According to HSE06, Ti2Au3Ag [P4mm] (on the lattice of Sc2Au3Ag) has a net magnetization of 0.33 μB/atom.
At the LDA level, VTi2Se4Te2 [C2/m] shows a net magnetization of 0.12 μB/atom.
According to r2SCAN, Sr₆AlFeO₂ [Fm3̄m, no. 225] (-1% uniaxial strain along [111]) has a net magnetization of 0.12 μB/atom.
According to TASK, orthorhombic GdScO₃ (+2% uniaxial strain along [100]) has a net magnetization of 1.40 μB/atom.
At the HSE06 level, FrRhF₆ [R3̄, no. 148] shows a net magnetization of 0.25 μB/atom.
According to r²SCAN+SOC, KReCl₆ [R3̄, no. 148] has a net magnetization of 0.24 μB/atom.
According to WC, D019 Fe3Sn [P63/mmc] (+1% uniaxial strain along [1-100]) has a net magnetization of 1.74 μB/atom. In experiments on unstrained Fe3Sn (P63/mmc), the saturation moment per atom is 1.7 μB (single crystal, 2 K, SQUID magnetometry).
According to HSE06, CoNi₃ [R3̄m, no. 166] (remark: doubtful: the cells may be in different spin or electronic states, so their differences needn't come from the stated change) has a net magnetization of 1.10 μB/atom. In the lab, Co0.25Ni0.75 (alloy, fcc, Fm-3m) shows a saturation moment per atom of 0.876 μB (298 K).
At the PBEsol level, Co₂Ir₂Ni [Cm, no. 8] shows a net magnetization of 0.50 μB/atom.
According to PBEsol, L12 FePd₃ (at 2.5 GPa) has a net magnetization of 1.08 μB/atom. As measured, FePd3 (Pm-3m) at ambient pressure has a saturation moment per atom of 1.1 μB (magnetic induction).
At the HISS level, ScMn₂Si₂ [I4/mmm, no. 139] shows a net magnetization of 1.56 μB/atom.
According to PBEsol, ScNbMn₂ [P4/mmm, no. 123] has a net magnetization of 0.34 μB/atom.
At the r2SCAN level, GdFe₂Si₂ [I4/mmm, no. 139] shows a net magnetization of 1.79 μB/atom.
According to optB88-vdW, MnNi₅ [P2/m, no. 10] has a net magnetization of 0.99 μB/atom.
At the LDA+U level, FeInF₆ [R3̄, no. 148] (remark: not the ground state) shows a net magnetization of 0.62 μB/atom.
At the WC level, TaV₂C₃ [P6̄m2, no. 187] shows a net magnetization of 0.22 μB/atom.
At the TM level, Na₂MoBr₆ [R3̄, no. 148] shows a net magnetization of 0.22 μB/atom.
At the vdW-DF-C09 level, L12-ordered Pt₃Ni (remark: doubtful) shows a net magnetization of 0.31 μB/atom.
At the vdW-DF-cx level, CoPtNi2N [P4/mmm] (remark: not the ground state) shows a net magnetization of 0.00 μB/atom.
According to r2SCAN, Sc₃Mn₂Zn [P4/mmm, no. 123] has a net magnetization of 1.06 μB/atom.
At the LDA level, ZnV₂O₄ [Fd3̄m, no. 227] (remark: not the ground state) shows a net magnetization of 0.55 μB/atom.
According to DD-RSH-CAM, AgMn₂InTe₄ [I4̄2m, no. 121] (-0.75% biaxial strain in the (001) plane) has a net magnetization of 0.00 μB/atom.
At the WC level, CoRh₂Au [I4̄m2, no. 119] shows a net magnetization of 0.78 μB/atom.
At the r²SCAN+D3(BJ) level, TaMoS₃Te [P3m1, no. 156] (+1% biaxial strain in the (0001) plane) (remark: doubtful: two programs disagree under rVV10) shows a net magnetization of 0.13 μB/atom.
At the PBEsol level, Ru₂Si₃ [I4/mmm, no. 139] shows a net magnetization of 0.11 μB/atom.
According to HSEsol, VSnS₂Se₂ [P3̄m1, no. 164] (-2% biaxial strain in the (0001) plane) has a net magnetization of 0.17 μB/atom.
At the HSE06 level, VFe2ScN [P4/mmm] shows a net magnetization of 0.30 μB/atom.
According to r²SCAN+rVV10, MnFePt₂Ni₈ [C2/m, no. 12] has a net magnetization of 1.13 μB/atom.
At the mBEEF level, Sr₂Cr₃As₂O₂ [I4̄m2, no. 119] (at 8 GPa) shows a net magnetization of 0.34 μB/atom.
According to HSE06, VMoF₆ [R3̄, no. 148] (+2.25% uniaxial strain along [11-20], other dimensions held) has a net magnetization of 0.62 μB/atom.
At the TPSS level, L12 FePt3 [Pm-3m] (+3% uniaxial strain along [110]) (remark: not the ground state) shows a net magnetization of 1.10 μB/atom. In the lab, unstrained FePt3 (disordered, Fm-3m) shows a saturation moment per atom of 1 μB (disordered by plastic deformation, 24.9 at.% Fe).
At the HSE06 level, Co2AlSi [P4/mmm] shows a net magnetization of 0.35 μB/atom.